Computed values

With DFT (LDA), we obtain for In2O2ClBr [Pmm2] a V/N of 19.5 Å³/atom.
Calculations on Hg2STe [P-4m2] (+3% biaxial strain in the (001) plane) with DFT (LDA) yield a V/N of 29.3 Å³/atom.
Calculations on Al2B3As3Sb2 [Imm2, no. 44] with DFT-PBEsol yield a V/N of 18.7 Å³/atom.
In experiments on unstrained HfN (Fm-3m), the volume is 11.53 Å³/atom (diffraction). With CHGNet 0.3.0 (machine-learned potential), we obtain for rock salt HfN ([111] axis strained uniaxially by +1.6%) a V/N of 11.7 Å³/atom.
Calculations on Fe3GeAl2 [P4/mmm] with DFT-HSE06 (remark: doubtful: the cell isn't fully relaxed) yield a V/N of 13.0 Å³/atom.
With MS0, we obtain for NiWB2 [Pm, no. 6] a V/N of 9.2 Å³/atom.
Calculations on SnSi4O9 [C2, no. 5] with DFT-PBEsol yield a V/N of 11.1 Å³/atom.
With PET-OMAD-S (machine-learned potential), we obtain for Cu2InGaSe2Te2 [C2, no. 5] (biaxially strained by +1.5% in the (001) plane) a V/N of 25.9 Å³/atom.
With PET-MAD-S 1.6 (machine-learned potential), we obtain for MgCd2Sn2Te5 [I-4m2, no. 119] a V/N of 38.7 Å³/atom.
With r²SCAN+SOC, we obtain for AlPS2Se2 [P1, no. 1] a V/N of 24.9 Å³/atom.
Calculations on Se2S [C2] (+1.2% biaxial strain in the (010) plane) with MACE-MPA-0+D3(BJ) (machine-learned potential) yield a V/N of 28.1 Å³/atom.
With DFT (LDA), we obtain for NaLi2Bi [R3m] a V/N of 24.1 Å³/atom.
As measured, CaAuIn2 (Cmcm) has a volume of 23.29 Å³/atom (diffraction). Calculations on CaAuIn2 [Cmcm, no. 63] with DFT-r2SCAN yield a V/N of 23.6 Å³/atom.
With vdW-DF3-opt1, we obtain for Ba6ZrSe6S2 [I4/mmm] a V/N of 34.9 Å³/atom.
Calculations on CaMgPO4F [C2/c, no. 15] with MACE-MPA-0 (machine-learned potential) yield a V/N of 11.9 Å³/atom.
With DFT-r2SCAN, we obtain for PbInN [P4/nmm, no. 129] a V/N of 20.6 Å³/atom.
In the lab, unstrained MoAs2 (C2) shows a volume of 16.77 Å³/atom (diffraction). Calculations on MoAs2 [C2/m, no. 12] ([001] axis strained uniaxially by +4.5%) with DFT-HSE06 yield a V/N of 17.0 Å³/atom.
Calculations on AlB2 [P6/mmm, no. 191] ([0001] axis strained uniaxially by +1%) with HISS yield a V/N of 8.4 Å³/atom.
With BEEF-vdW, we obtain for Mg3CdB8 [P6/mmm, no. 191] a V/N of 10.0 Å³/atom.
With PET-OMAD-S (machine-learned potential), we obtain for B19 MoRh ([010] axis strained uniaxially by +1.2%) a V/N of 14.3 Å³/atom.
Calculations on MoCl6 [P-31m, no. 162] (P = 2 GPa) with optB86b-vdW yield a V/N of 22.1 Å³/atom.
With DFT-HSE06, we obtain for LaAuGa6 [P4/mmm] a V/N of 19.9 Å³/atom.
Calculations on CdHgSe2 [P3m1] (3 + 3 superlattice) with DFT-r2SCAN yield a V/N of 29.2 Å³/atom.
Calculations on CdSbP [P3m1, no. 156] with sX-LDA yield a V/N of 22.5 Å³/atom.
Calculations on Sn5S2Se2Te [R3m, no. 160] with DFT-PBEsol yield a V/N of 26.1 Å³/atom.
Calculations on InAl4N2As3 [R3m, no. 160] with DFT-PBEsol yield a V/N of 18.3 Å³/atom.
With DFT-PBEsol, we obtain for ScAlN2 [P-4m2, no. 115] (P = 4 GPa) a V/N of 12.0 Å³/atom.
Calculations on Sr2CaSbBr2Cl [P4/mmm, no. 123] with MS1 yield a V/N of 36.2 Å³/atom.
With SevenNet-0 (machine-learned potential), we obtain for YRhSi [P4/nmm] a V/N of 19.3 Å³/atom.
With DFT-PBEsol, we obtain for KNa2As [Pmmn] a V/N of 29.3 Å³/atom.
Calculations on Pb2Se3S [Fmm2] with DFT (LDA) yield a V/N of 25.3 Å³/atom.
Calculations on HfTaTi2N4 [Pmm2, no. 25] with DFT-r2SCAN yield a V/N of 10.3 Å³/atom.